{"formula": "orthorhombic Ba3HfTi2O9", "sg": "Pmm2, no. 25", "case": "-0.8% biaxial strain parallel to (001)", "xc": "MACE-MPA-0 (machine-learned potential)", "strain energy Es [meV per atom]": 1.714, "mean in-plane stress (negative in compression) [GPa]": -2.484}
{"formula": "trigonal Lu2YSc3O9", "sg": "P3m1, no. 156", "case": "+3% biaxial strain parallel to (0001)", "xc": "r²SCAN", "calculated electronic band gap [eV]": 3.71}
{"formula": "tetragonal In2Sc5N7", "sg": "I-4m2, no. 119", "xc": "MACE-MPA-0 (machine-learned potential)", "formation energy per atom [eV atom⁻¹]": -1.16}
{"formula": "hexagonal Mg2Ni", "sg": "P6222", "case": "at 10 GPa", "xc": "GGA-PBE", "relative volume change [%]": -11.20}
{"formula": "tetragonal BaSnO2S", "sg": "P4/mmm, no. 123", "case": "6 GPa", "xc": "GGA-PBE", "remark": "doubtful", "density of states within about 0.2 eV of the Fermi energy [states/eV per atom]": 0.062}
{"formula": "orthorhombic ordered Ga0.75Al0.25As", "sg": "Amm2, no. 38", "case": "8 GPa", "measured": "Ga0.75Al0.25As (alloy, F-43m): band gap = 1.81 eV (film, 300 K, direct, reflectivity)", "xc": "HSE03", "calculated electronic band gap [eV]": 1.73}
{"formula": "tetragonal MoFePtNi", "sg": "P4mm, no. 99", "xc": "PET-OMat-S (machine-learned potential)", "volume per atom [Å³ per atom]": 13.5}
{"formula": "orthorhombic OsMnO4", "sg": "Cmmm, no. 65", "xc": "GGA-PBEsol", "total magnetic moment per atom [μB per atom]": 0.34}
{"formula": "trigonal AgCuSn2", "sg": "P3m1, no. 156", "xc": "MACE-MPA-0 (machine-learned potential)", "volume per atom [Å³ per atom]": 21.7}
{"formula": "hexagonal TiAl", "sg": "P-6m2, no. 187", "case": "+0.8% biaxial strain parallel to (11-20)", "xc": "r²SCAN", "lowest ω_opt(Γ) (< 0 if imaginary) [cm-1]": 176.8}
{"formula": "cubic CuFe4AlSe8", "sg": "F-43m, no. 216", "case": "constrained to the CuCo4AlSe8 lattice", "xc": "GGA-PBE", "density of states within about 0.4 eV of the Fermi energy [states/eV per atom]": 0.812, "spin polarisation of the electronic states near the Fermi level [%]": -60.96, "maximum local spin moment [μB]": 0.980}
{"formula": "ScCu2InO4", "sg": "P-3m1", "case": "+3% biaxial strain in the (0001) plane", "xc": "r²SCAN", "out-of-plane strain ε⊥ for the (0001) orientation [%]": -1.718}
{"formula": "AlCl3", "case": "sheet, +2% biaxial strain in its plane", "xc": "PET-OMat-S (machine-learned potential)", "lowest ω_opt(Γ) (< 0 if imaginary) [cm-1]": 100.5}
{"formula": "tetragonal Cd2HgTe3", "sg": "I-4m2, no. 119", "xc": "GGA-PBEsol", "unit-cell edge length a [Å]": 4.597, "c [Å]": 19.35, "ρ [g/cc]": 6.562, "mean NN distance [Å]": 2.805}
{"formula": "beta-Si3N4", "sg": "P63/m, no. 176", "measured": "Si3N4 (amorphous): band gap = 5.0 eV (approximate value)", "xc": "HSE", "calculated electronic band gap [eV]": 5.75}
{"formula": "monoclinic SnWO5", "sg": "Cm, no. 8", "case": "-0.75% biaxial strain parallel to (001)", "xc": "r²SCAN", "remark": "doubtful: the cell may not be fully relaxed", "hole eff. mass (directional harmonic avg.) [m_e]": 5.800, "strain energy Es [meV per atom]": 1.848, "mean in-plane stress (negative in compression) [GPa]": -1.351}
{"formula": "monoclinic Sn3Ge4SeTe6", "sg": "Cm, no. 8", "case": "-2% biaxial strain parallel to (001)", "xc": "r²SCAN", "maximum distance from Se to its first-shell neighbors [Å]": 3.307, "out-of-plane strain ε⊥ for the (001) orientation [%]": 2.116}
{"formula": "NiCdGa4Bi4", "sg": "C222", "case": "at 3 GPa", "xc": "GGA-PBEsol", "unit-cell edge length a [Å]": 6.402, "b-axis length [Å]": 11.46, "c [Å]": 6.213, "ρ [g/cc]": 9.371, "mean NN distance [Å]": 2.677, "smallest first-neighbour distance of nickel [Å]": 2.591}
{"formula": "PbS", "sg": "P63/mmc", "measured": "PbS (Fm-3m): volume = 25.86 Å³/atom (120 K, diffraction)", "xc": "GGA-PBEsol", "volume per atom [Å³ per atom]": 32.1}
{"formula": "La2ScAlO6", "sg": "R-3", "case": "+1% uniaxial strain along [1-100], other dimensions held", "xc": "GGA-PBEsol", "strain energy Es [meV per atom]": 0.578, "axial stress under uniaxial loading (tensile positive) [GPa]": 2.964}
{"formula": "orthorhombic ordered Hf0.25Ti0.75O2", "sg": "C222, no. 21", "case": "12 GPa", "xc": "r²SCAN", "calculated electronic band gap [eV]": 2.61}
{"formula": "GeSe", "case": "2D form, strained +1% along both in-plane axes", "xc": "GGA-PBE", "strain energy Es [meV per atom]": 1.346, "average in-plane stress (tensile positive) [N/m]": 0.496}
{"formula": "hexagonal K2SeO", "sg": "P63mc, no. 186", "xc": "GGA-PBE", "average electron effective mass [m_e]": 0.68}
{"formula": "antifluorite K2ReBr6", "case": "+2.4% biaxial strain parallel to (001)", "xc": "r²SCAN", "remark": "not the ground state", "total magnetic moment per atom [μB per atom]": 0.33}
{"formula": "rhombohedral Cs2LiLuCl6", "sg": "R-3m, no. 166", "case": "uniaxial strain ε = +1.2% along [11-20]", "xc": "DFT-LDA", "hole eff. mass (directional harmonic avg.) [m_e]": 1.627, "strain energy Es [meV per atom]": 0.362, "axial stress under uniaxial loading (tensile positive) [GPa]": 0.396}
{"formula": "tetragonal Pd3Au5", "sg": "I4/mmm, no. 139", "xc": "GGA-PBE", "volume per atom [Å³ per atom]": 16.9}
{"formula": "AlGa7PAs7", "sg": "Cm", "xc": "MACE-MPA-0 (machine-learned potential)", "B0 [GPa]": 72}
{"formula": "monoclinic GaAl2B3N6", "sg": "Cm, no. 8", "case": "uniaxial strain ε = -0.75% along [010]", "xc": "vdW-DF-C09", "average electron effective mass [m_e]": 0.55}
{"formula": "MnP-type PtSi", "case": "under uniaxial strain of +2% in the [010] direction, other dimensions fixed", "xc": "GGA-PBEsol", "density of states within about 0.2 eV of the Fermi energy [states/eV per atom]": 0.229, "strain energy Es [meV per atom]": 5.050, "axial stress under uniaxial loading (tensile positive) [GPa]": 5.277}
{"formula": "trigonal Ba3ZrSn2O9", "sg": "P-3m1, no. 164", "xc": "GGA-PBE", "average electron effective mass [m_e]": 0.32}
{"formula": "orthorhombic AlGa2N3", "sg": "Imm2, no. 44", "case": "+1.5% biaxial strain parallel to (001)", "xc": "PET-OMat-S (machine-learned potential)", "strain energy Es [meV per atom]": 4.199, "mean in-plane stress (negative in compression) [GPa]": 3.877}
{"formula": "trigonal GaAl2As3", "sg": "P3m1, no. 156", "xc": "GW (G₀W₀@PBE)", "calculated Eg^dir [eV]": 1.444}